compound, space group, case, theory, remark, result, experiment
PtSTe, No. 160, -, r2SCAN+rVV10, -, lowest optical phonon frequency at Γ (imaginary shown as negative) 90.92 1/cm, -
ordered Na0.5Li0.5AgTe, No. 164, -, PET-OMat-S (machine-learned potential), -, lowest optical phonon frequency at Γ (imaginary shown as negative) 26.94 1/cm, -
GaAl2P3, No. 119, ε_biax = -1% in the (100) plane, DFT-PBEsol, -, lowest optical phonon frequency at Γ (imaginary shown as negative) 105.5 1/cm; one-third of the trace of the high-frequency dielectric tensor 9.017; directionally averaged long-wavelength refractive index 3.003, -
PbSiO3, No. 221, -, DFT-PBEsol, -, lowest optical phonon frequency at Γ (imaginary shown as negative) 138.0 1/cm, -
O1-NiO2, P-3m1, -, PET-OMAD-S+D3(BJ) (machine-learned potential), -, lowest optical phonon frequency at Γ (imaginary shown as negative) 481.6 1/cm, -
CoPdNi2Ge4, No. 6, -, SevenNet-0 (machine-learned potential), -, lowest optical phonon frequency at Γ (imaginary shown as negative) 69.25 1/cm, -
YCuOS, No. 25, ε_biax = +0.8% in the (001) plane, DFT-PBEsol, -, lowest optical phonon frequency at Γ (imaginary shown as negative) 85.57 1/cm, -
Ga3PAsSb, No. 156, in the unit cell of In3PAsSb, DFT-PBEsol, -, lowest optical phonon frequency at Γ (imaginary shown as negative) 51.13 1/cm, -
ordered In0.5Ga0.5Sb, No. 156, ε_biax = -1% in the (0001) plane, SevenNet-0 (machine-learned potential), -, lowest optical phonon frequency at Γ (imaginary shown as negative) 40.76 1/cm, -
Zr2HfCN2, No. 139, -, SevenNet-l3i5 (machine-learned potential), -, lowest optical phonon frequency at Γ (imaginary shown as negative) 133.6 1/cm, -
CuAu-ordered Ga0.5Al0.5N, No. 115, uniaxial strain ∥ [001]: -3%, DFT-PBEsol, -, lowest optical phonon frequency at Γ (imaginary shown as negative) 258.5 1/cm; one-third of the trace of the high-frequency dielectric tensor 5.200, "Ga0.5Al0.5N (alloy, P63mc): electronic permittivity = 4.4 (film, in the basal plane, infrared ellipsometry)"
Y2PtZn, P4/mmm, -, DFT-PBEsol, -, lowest optical phonon frequency at Γ (imaginary shown as negative) 85.96 1/cm, -
hexagonal close-packed Li, -, shear strain of +1.8% between the [11-20] and [1-100] directions, DFT-PBE, -, lowest optical phonon frequency at Γ (imaginary shown as negative) 116.9 1/cm, -
Li3As, Fm-3m, -, revPBE+D3(BJ), -, lowest optical phonon frequency at Γ (imaginary shown as negative) 241.1 1/cm, -
GeZn3O4, No. 123, -, MACE-MPA-0 (machine-learned potential), -, lowest optical phonon frequency at Γ (imaginary shown as negative) -219.7 1/cm, -
columbite TiO2, -, "+1% [001] uniaxial strain, lateral dimensions fixed", PET-MAD-S 1.6 (machine-learned potential), -, lowest optical phonon frequency at Γ (imaginary shown as negative) 117.6 1/cm, -
TiMoRu2, No. 123, -, DFT-PBE, -, lowest optical phonon frequency at Γ (imaginary shown as negative) 127.0 1/cm, -
GaAlNAs, No. 156, in the unit cell of GaAlNP, DFT-PBEsol, "doubtful: differences from other cells or methods may come from unequal k-meshes, smearings or other settings", lowest optical phonon frequency at Γ (imaginary shown as negative) 72.71 1/cm, -
NaHg3, No. 221, -, PET-OMAD-S (machine-learned potential), -, lowest optical phonon frequency at Γ (imaginary shown as negative) 45.07 1/cm, -
Ca3PSb, No. 25, ε_biax = -1.5% in the (010) plane, DFT-PBE, -, lowest optical phonon frequency at Γ (imaginary shown as negative) 59.57 1/cm, -
RbKAl2F8, Cmmm, -, DFT-PBEsol, -, lowest optical phonon frequency at Γ (imaginary shown as negative) -34.01 1/cm; one-third of the trace of the high-frequency dielectric tensor 2.065; directionally averaged long-wavelength refractive index 1.437, -
TaS2, -, "sheet, +3.2% biaxial strain in its plane", DFT (LDA), -, lowest optical phonon frequency at Γ (imaginary shown as negative) 207.2 1/cm, -
ordered CdSe0.2Te0.8, No. 160, -, PET-OMAD-S (machine-learned potential), -, lowest optical phonon frequency at Γ (imaginary shown as negative) 21.07 1/cm, -
ordered Sn0.5Ge0.25Si0.25, No. 156, -, RPBE, -, lowest optical phonon frequency at Γ (imaginary shown as negative) 43.11 1/cm, -
MgZn2O3, No. 44, -, DFT-PBEsol, -, lowest optical phonon frequency at Γ (imaginary shown as negative) 115.2 1/cm; one-third of the trace of the high-frequency dielectric tensor 4.163; directionally averaged long-wavelength refractive index 2.040, -
Nb2CPb, No. 194, -, DFT-PBEsol, -, lowest optical phonon frequency at Γ (imaginary shown as negative) 51.18 1/cm, -
RbNaBeF4, No. 173, -, SevenNet-0 (machine-learned potential), -, lowest optical phonon frequency at Γ (imaginary shown as negative) 42.96 1/cm, -
HfSn3O8, No. 21, in the unit cell of HfTi3O8, DFT-PBEsol, -, lowest optical phonon frequency at Γ (imaginary shown as negative) -152.3 1/cm; one-third of the trace of the high-frequency dielectric tensor 3.751; directionally averaged long-wavelength refractive index 1.937, -
ordered Ga0.5Al0.5As0.5Sb0.5, No. 25, -, DFT (LDA), -, lowest optical phonon frequency at Γ (imaginary shown as negative) 64.80 1/cm, -
ordered Ta0.25Nb0.75N, No. 6, -, DFT-PBE, -, lowest optical phonon frequency at Γ (imaginary shown as negative) 103.1 1/cm, -
BaPb2Ti3O9, No. 65, -, SevenNet-0 (machine-learned potential), -, lowest optical phonon frequency at Γ (imaginary shown as negative) -194.0 1/cm, -
HfTi2VO8, Cmmm, -, CHGNet 0.3.0 (machine-learned potential), -, lowest optical phonon frequency at Γ (imaginary shown as negative) -262.8 1/cm, -